Computed values

DFT (PBEsol) gives Al5CoY (space group P4/mmm) an electrical resistivity of a square nanowire 8 nm wide at 300 K of 19.9 micro-ohm cm.

r2SCAN+rVV10 predicts that brizziite (sodium metaantimonate) has a total magnetic moment per atom of 0.0 μ_B/atom.

r2SCAN+D4 gives AlSO2Cl3 (space group P-1) a density of 2.10 g cm⁻³ and an energy above the convex hull of competing phases of 44 meV/atom.

PET-OMAD, anharmonic (SCPH), on a structure that the potential relaxed and DFT didn't predicts that Al2KNaTe4 (space group I422) (temperature: 300) has a static frequency of the softest supercell mode at 300 K from SCPH with an MLIP of 26 1/cm, a static-limit frequency of the lowest-lying mode that doubles the unit cell, from SCPH at 300 K with a machine-learned force field of 30 1/cm, a lowest static optical phonon frequency at Γ, if that mode is polar (SCPH, ML potential, 300 K) of 50 1/cm, an anharmonicity measure σ including zero-point motion at 300 K from SCPH with a machine-learned potential of 0.26, a vibrational contribution to the free energy at 300 K by SCPH with a machine-learned force field (MLFF) of -49.0 meV/atom and a SCPH stabilisation temperature with a machine-learned force field of 0.0 K.

derived from perturbation theory for the dielectric response (r2SCAN) predicts that Te2TlY (space group R-3m) has a maximum refractive index n over all polarization directions of 3.04 and a ⟨Z*⟩(Tl) of 2.25 e.

DFT (r2SCAN) gives LiSi (space group P4/mmm) a formation energy from the elements of -0.1 eV per atom. In the lab, LiSi (I41/a) shows a formation enthalpy of -37 kJ/mol (at 298 K, from hydrogen sorption equilibria).

DFT (r2SCAN) gives Be3CrO6 (space group P31m) a density of 3.08 g cm⁻³, an energy above the convex hull of competing phases of 143 meV/atom and a cohesive energy (E_coh) of 5.51 eV per atom.

time-dependent r2SCAN predicts that Ac4AlMgSi6 (space group P63/mmc) has a position of the main maximum of −Im(1/ε) in TD-DFT of 13.8 eV.